First-principles data

crystal	space group	case	functional	result	measured
B4 MgO	-	-	DFT (PBEsol)	modulus of rigidity (Hill average) 41.09 GPa; E_Hill 110.0 GPa; elastic stiffness c11 195.3 GPa; elastic stiffness c12 104.2 GPa; elastic stiffness c13 99.87 GPa	MgO (Fm-3m): shear modulus 130 GPa; MgO (cubic, Fm-3m): Young's modulus 320 GPa
InVO2S2	#65	-	PET-MAD-S 1.6 (machine-learned potential)	modulus of rigidity (Hill average) 45.74 GPa; E_Hill 122.5 GPa; polycrystalline Poisson's ratio ν (Hill average) 0.340; aggregate compressional wave velocity V_P 6.284 km s⁻¹; transverse sound velocity v_t of the polycrystalline aggregate 3.096 km s⁻¹; elastic-constant Debye temperature T_D 417.9 K	-
Mg2HgSeTe2	#119	lattice fixed to that of Cd2HgSeTe2	PET-OMAD-S (machine-learned potential)	modulus of rigidity (Hill average) 11.12 GPa; E_Hill 30.12 GPa; elastic stiffness c11 54.88 GPa; elastic stiffness c12 20.27 GPa; elastic stiffness c13 29.99 GPa; elastic stiffness c33 40.67 GPa	-
Rb2Cs2PCl	#166	-	PET-MAD-S 1.6 (machine-learned potential)	modulus of rigidity (Hill average) 5.84 GPa; E_Hill 14.90 GPa; elastic stiffness c11 20.26 GPa; elastic stiffness c12 7.94 GPa; elastic stiffness c13 7.45 GPa; elastic stiffness c33 14.91 GPa	-
NbZrC	#156	-	SevenNet-l3i5 (machine-learned potential)	modulus of rigidity (Hill average) 63.84 GPa; E_Hill 167.7 GPa; elastic stiffness c11 273.5 GPa; elastic stiffness c12 99.28 GPa; elastic stiffness c13 90.09 GPa; elastic stiffness c33 246.4 GPa	-
β-Y2Si2O7	-	-	DFT (PBEsol)	modulus of rigidity (Hill average) 59.35 GPa; E_Hill 156.6 GPa; polycrystalline Poisson's ratio ν (Hill average) 0.320; aggregate compressional wave velocity V_P 7.448 km s⁻¹; transverse sound velocity v_t of the polycrystalline aggregate 3.836 km s⁻¹	shear modulus 65 GPa, Young's modulus 188 GPa (beta (type C), ceramic, 300 K, nanoindentation), Poisson's ratio 0.32
CSi5	#156	-	PET-OMat-S (machine-learned potential)	modulus of rigidity (Hill average) 60.69 GPa; E_Hill 151.2 GPa; elastic stiffness c11 165.2 GPa; elastic stiffness c12 50.02 GPa; elastic stiffness c13 57.34 GPa; elastic stiffness c33 247.4 GPa	-
SrPbTi2O6	#25	-	DFT (PBEsol)	modulus of rigidity (Hill average) 74.34 GPa; E_Hill 186.6 GPa; polycrystalline Poisson's ratio ν (Hill average) 0.255; aggregate compressional wave velocity V_P 5.823 km s⁻¹; transverse sound velocity v_t of the polycrystalline aggregate 3.340 km s⁻¹	-
Al5P2As2Sb	#119	-	DFT-LDA	modulus of rigidity (Hill average) 39.96 GPa; E_Hill 101.9 GPa; elastic stiffness c11 138.4 GPa; elastic stiffness c12 32.28 GPa; elastic stiffness c13 57.43 GPa	-
Sc2GaN3	#139	lattice fixed to that of Sc2InN3	DFT (PBE)	modulus of rigidity (Hill average) 98.24 GPa; E_Hill 234.0 GPa; elastic stiffness c11 307.6 GPa; elastic stiffness c12 -5.83 GPa; elastic stiffness c13 91.27 GPa	-
ZnO	#216	-	vdW-DF-C09	modulus of rigidity (Hill average) 23.46 GPa; E_Hill 66.87 GPa; elastic stiffness c12 144.9 GPa; elastic stiffness c44 50.88 GPa; polycrystalline Poisson's ratio ν (Hill average) 0.425	ZnO (P63mc): Poisson's ratio 0.351 (ceramic, 298 K, 0.5% porosity); ZnO (wurtzite, P63mc): Young's modulus 124 GPa (Voigt average from measured single-crystal stiffnesses); ZnO (zincite, P63mc): shear modulus 46.8 GPa (298 K, isotropic average)
LaNdO3	#156	-	SevenNet-0+D3(BJ) (machine-learned potential)	modulus of rigidity (Hill average) 35.23 GPa; E_Hill 96.12 GPa; elastic stiffness c11 190.5 GPa; elastic stiffness c12 124.6 GPa; elastic stiffness c13 83.95 GPa; elastic stiffness c33 134.6 GPa	-
ordered W0.75Mo0.25O3	#123	-	DFT (PBEsol)	modulus of rigidity (Hill average) 127.4 GPa; E_Hill 325.0 GPa; elastic stiffness c11 628.1 GPa; elastic stiffness c12 48.16 GPa; elastic stiffness c13 46.21 GPa	-
MnFePt2	Pmmm	-	PET-OMat-S (machine-learned potential)	modulus of rigidity (Hill average) 134.6 GPa; E_Hill 345.4 GPa	-
HfZrNbN3	I4mm	-	PET-MAD-S 1.6 (machine-learned potential)	modulus of rigidity (Hill average) 115.3 GPa; E_Hill 295.3 GPa; elastic stiffness c11 405.6 GPa; elastic stiffness c12 208.1 GPa; elastic stiffness c13 90.67 GPa; elastic stiffness c33 439.1 GPa	-
zinc-blende HfC	F-43m	-	DFT (PBEsol)	modulus of rigidity (Hill average) 22.40 GPa; E_Hill 64.25 GPa; elastic stiffness c11 169.6 GPa; elastic stiffness c12 160.3 GPa; elastic stiffness c44 54.49 GPa	HfC (B1 NaCl, Fm-3m): shear modulus 195 GPa (298 K); HfC (Fm-3m): Young's modulus 428 GPa (nanoindentation)
α-PbO2-type SnO2	Pbcn	-	DFT (PBE)	modulus of rigidity (Hill average) 75.78 GPa; E_Hill 194.9 GPa; polycrystalline Poisson's ratio ν (Hill average) 0.286; aggregate compressional wave velocity V_P 6.173 km s⁻¹; transverse sound velocity v_t of the polycrystalline aggregate 3.379 km s⁻¹	SnO2 (P42/mnm): shear modulus 101.8 GPa (single crystal, average of measured elastic constants), Young's modulus 263 GPa (298 K), Poisson's ratio 0.291 (polycrystal, 293 K), longitudinal speed of sound 7.05 km/s; SnO2 (rutile, P42/mnm): transverse speed of sound 3.84 km/s
Ga2Al3BN6	#156	-	PET-OMAD-S (machine-learned potential)	modulus of rigidity (Hill average) 73.58 GPa; E_Hill 197.0 GPa; elastic stiffness c11 286.6 GPa; elastic stiffness c12 198.9 GPa; elastic stiffness c13 112.0 GPa; elastic stiffness c33 416.4 GPa	-
Ca6PBiCl6	#123	-	PET-OMAD-S (machine-learned potential)	modulus of rigidity (Hill average) 24.15 GPa; E_Hill 59.69 GPa; elastic stiffness c11 89.67 GPa; elastic stiffness c12 11.55 GPa; elastic stiffness c13 11.91 GPa; elastic stiffness c33 89.02 GPa	-
pyrite-type OsS2	-	-	DFT (PBE)	modulus of rigidity (Hill average) 139.1 GPa; E_Hill 337.2 GPa; elastic stiffness c11 452.8 GPa; elastic stiffness c12 66.36 GPa; elastic stiffness c44 111.4 GPa; polycrystalline Poisson's ratio ν (Hill average) 0.212	-
zinc-blende CdSe	-	-	PBE+U	modulus of rigidity (Hill average) 15.07 GPa; E_Hill 40.69 GPa; elastic stiffness c11 56.87 GPa; elastic stiffness c12 39.49 GPa; elastic stiffness c44 21.79 GPa	CdSe (F-43m): Young's modulus 53 GPa (film, on GaSb (211)B substrate, nanoindentation); CdSe (P63mc): shear modulus 15.3 GPa
InGa2As3	#186	-	SevenNet-l3i5+D3(BJ) (machine-learned potential)	modulus of rigidity (Hill average) 24.85 GPa; E_Hill 64.97 GPa; elastic stiffness c11 90.20 GPa; elastic stiffness c12 39.56 GPa; elastic stiffness c13 35.57 GPa; elastic stiffness c33 104.3 GPa	-
cubic antiperovskite Ca3NP	-	-	MACE-MPA-0 (machine-learned potential)	modulus of rigidity (Hill average) 47.95 GPa; E_Hill 116.9 GPa; elastic stiffness c11 134.0 GPa; elastic stiffness c12 36.79 GPa; elastic stiffness c44 47.52 GPa; polycrystalline Poisson's ratio ν (Hill average) 0.218	-
YScAlN3	P3m1	-	PET-OMAD-S (machine-learned potential)	modulus of rigidity (Hill average) 117.8 GPa; E_Hill 294.4 GPa; elastic stiffness c11 362.2 GPa; elastic stiffness c12 128.8 GPa; elastic stiffness c13 91.44 GPa; elastic stiffness c33 417.8 GPa	-
Sc2Ag5Al	R-3m	-	PET-OMat-S (machine-learned potential)	modulus of rigidity (Hill average) 18.91 GPa; E_Hill 52.98 GPa; elastic stiffness c11 139.0 GPa; elastic stiffness c12 70.75 GPa; elastic stiffness c13 56.72 GPa; elastic stiffness c33 152.2 GPa	-
MoNbN2	#156	-	MACE-MPA-0 (machine-learned potential)	modulus of rigidity (Hill average) 21.45 GPa; E_Hill 61.97 GPa; elastic stiffness c11 235.3 GPa; elastic stiffness c12 166.3 GPa; elastic stiffness c13 147.6 GPa; elastic stiffness c33 293.4 GPa	-
ordered GaSe0.75S0.25	#160	-	PET-OMat-S+D3(BJ) (machine-learned potential)	modulus of rigidity (Hill average) 19.87 GPa; E_Hill 49.52 GPa; elastic stiffness c11 98.25 GPa; elastic stiffness c12 26.62 GPa; elastic stiffness c13 9.98 GPa; elastic stiffness c33 38.53 GPa	-
Hg2PBr	R3m	-	SevenNet-l3i5 (machine-learned potential)	modulus of rigidity (Hill average) 5.31 GPa; E_Hill 13.80 GPa; elastic stiffness c11 51.08 GPa; elastic stiffness c12 25.86 GPa; elastic stiffness c13 2.92 GPa; elastic stiffness c33 4.13 GPa	-
rutile-type IrO2	-	-	SevenNet-0 (machine-learned potential)	modulus of rigidity (Hill average) 65.95 GPa; E_Hill 182.2 GPa; elastic stiffness c11 266.9 GPa; elastic stiffness c12 217.2 GPa; elastic stiffness c13 247.0 GPa; elastic stiffness c33 472.4 GPa	-
MgZnAl4O8	F-43m	-	MACE-MPA-0+D3(BJ) (machine-learned potential)	modulus of rigidity (Hill average) 101.4 GPa; E_Hill 261.0 GPa; elastic stiffness c11 289.2 GPa; elastic stiffness c12 161.3 GPa; elastic stiffness c44 138.2 GPa; polycrystalline Poisson's ratio ν (Hill average) 0.287	-
rock-salt KF	-	-	DFT (PBEsol)	modulus of rigidity (Hill average) 18.27 GPa; E_Hill 46.45 GPa; elastic stiffness c11 71.47 GPa; elastic stiffness c12 15.08 GPa; elastic stiffness c44 13.56 GPa	shear modulus 16.7 GPa (rock salt, 295 K, Hill average of single-crystal constants, ultrasonic pulse), Young's modulus 41 GPa, C11 65.6 GPa (NaCl type, single crystal, 298 K), C12 14.6 GPa (NaCl type, single crystal, 298 K), C44 12.32 GPa (cubic, single crystal, 295 K)
K2TaNbO6	Fm-3m	-	DFT (PBEsol)	modulus of rigidity (Hill average) 123.8 GPa; E_Hill 307.2 GPa; elastic stiffness c11 434.8 GPa; elastic stiffness c12 78.11 GPa; elastic stiffness c44 96.67 GPa	-